Task: estimate the r²SCAN result for CdSb2 (Pna2_1).
Answer: formation energy from the elements -0.07 eV per atom

Q: What does r²SCAN+rVV10 give for KAu8Ga14 (P-3m1)?
A: The majority-minus-minority spin polarisation of the current is 0.00 %, the RMS Fermi velocity vF,rms is 8.12 10⁵ m/s, the lowest intraband plasma frequency over all polarization directions is 0.80 eV, the product of bulk resistivity and electron mean free path is 18.0 10⁻¹⁶ Ω m², the ρ0λ along the optimal transport axis is 12.1 10⁻¹⁶ Ω m² and the ρλ along the worst axis is 479.1 10⁻¹⁶ Ω m².

Task: estimate the phonons alone in PBEsol, with the spins held in order, at 300 K result for WMn3B4 (Cmc2_1).
Answer: resistivity due to electron-phonon scattering at 300 K 51.34 uOhm cm and electron MFP for e-ph scattering ℓe-ph(300 K) 3.2 nm

Task: estimate the r²SCAN result for Mn2Ge (Pnma).
Answer: shear elastic modulus 39 GPa and Young's modulus of elasticity 98 GPa

Q: What does r²SCAN give for Sc2AsS (I41/amd)?
A: The RMS Fermi velocity vF,rms is 6.61 10⁵ m/s, the plasma frequency ωp along a is 4.89 eV, the intraband plasma frequency for b-axis polarisation is 4.89 eV and the ħω_p,c is 4.51 eV.

Task: estimate the Boltzmann transport at a constant relaxation time (r²SCAN's bands fitted to HSE06's, with spin-orbit coupling) result for scandium arsenide (P-6m2).
Answer: undoped Seebeck coefficient at 600 K 21 uV/K, transport effective mass of electrons for n = 10²⁰ cm⁻³ at 600 K 0.30 m0, Seebeck coefficient at 600 K and an electron concentration of 10²⁰ cm⁻³ in the constant relaxation time approximation -7 uV/K, transport effective mass of holes for p = 10²⁰ cm⁻³ at 600 K 0.10 m0, S (p-type, 10²⁰ cm⁻³, 600 K, constant τ) 35 uV/K and n-type Fermi surface complexity factor Nv*K* at 10²⁰ cm⁻³ and 600 K 7.4

Q: What does HSE06+D3 give for ThSeS (F-43m)?
A: The formation energy from the elements is -2.11 eV per atom.

Task: estimate the r²SCAN result for Y2BiO (P4/nmm).
Answer: calculated density 7.48 g/cc, energy relative to the most stable decomposition products 54 meV per atom, E_coh 5.47 eV per atom and electronic density of states at the Fermi level N(EF) 0.41 per eV per atom

Q: What does r²SCAN give for Mg4HgS5 (R3m)?
A: The shear elastic modulus is 19 GPa and the Young's modulus of elasticity is 52 GPa.

Task: estimate the HSE result for CaLaZnNbN4 (I-4).
Answer: computed direct band gap 3.39 eV and computed Eg^SOC 3.18 eV

Experiment gives GeO2 (P42/mnm) a thermal conductivity of 52.9 W/(m K) (film, 1100 nm, along c, 300 K, time-domain thermoreflectance).
Task: estimate the Boltzmann equation in PET-MAD, on a structure that the potential relaxed and DFT didn't result for GeO2 (C2/m) (temperature: 300).
Answer: coherence (tunnelling) conductivity normalised to total κL at 300 K (BTE, MLIP force constants) 2.31 %, τ_4ph⁻¹/τ_tot⁻¹ for heat-carrying phonons at T = 300 K (machine-learned potential, Boltzmann equation) 2.7 %, phonon mean free path at 50% cumulative lattice thermal conductivity at 300 K (BTE, machine-learning potential) 63.8 nm, lattice thermal conductivity along the a axis at 300 K from the Boltzmann transport equation with a machine learning interatomic potential 17.46 W/(m·K), lattice thermal conductivity along the b axis at 300 K from the Boltzmann transport equation with a machine-learning potential 41.18 W/(m·K) and κL along c at 300 K (MLIP-BTE) 24.31 W/(m·K)

Q: What does HSE give for LuGeSe3 (P-31m)?
A: The computed direct band gap is 1.86 eV and the computed Eg^SOC is 1.86 eV.

Q: What does r²SCAN give for Cd2SeS (I-42d)?
A: The atomic volume is 27.0 Å^3/atom.

Q: What does r²SCAN give for K5Na2LiSi8 (Pbca)?
A: The phononic thermal conductivity κph parallel to the crystallographic a axis at 300 K from the BTE at the r2SCAN level is 0.43 W/(m·K), the b-axis lattice thermal conductivity at 300 K from the Boltzmann transport equation with r2SCAN is 0.39 W/(m·K), the lattice thermal conductivity along [001] at 300 K obtained by solving the BTE with r2SCAN force constants is 0.49 W/(m·K), the cutoff MFP giving half of the total lattice thermal conductivity at 300 K by the BTE with the r2SCAN meta-GGA is 4.7 nm, the isotopically pure average lattice thermal conductivity at 300 K (r2SCAN, BTE) is 0.44 W/(m·K) and the four-phonon contribution to the total scattering rate of heat-carrying phonons at 300 K (BTE, r2SCAN) is 18.0 %.

Q: What does r²SCAN give for the (110) surface of KLuW2O8 (C2/c)?
A: The specific surface energy is 0.68 J m⁻².

Task: estimate the r²SCAN result for the (01-15) La2MgSiO6 surface (R-3).
Answer: specific surface energy 1.46 J m⁻²